{"compound": "Ir₃Ru₇", "space_group": "P6̄m2", "method": "SevenNet-0 (machine-learned potential)", "bulk elastic modulus [GPa]": 298}
{"compound": "TlMnF3", "space_group": "Pm-3m", "system": "on the lattice of KMnF3", "method": "DFT (PBE)", "bulk elastic modulus [GPa]": 77}
{"compound": "fcc copper", "method": "DFT (PBE)", "bulk elastic modulus [GPa]": 140, "observed": "bulk modulus 133 GPa (typical textbook value)"}
{"compound": "hexagonal gallium phosphide", "method": "MACE-MPA-0 (machine-learned potential)", "bulk elastic modulus [GPa]": 81, "observed": "GaP (F-43m): bulk modulus 88.7 GPa"}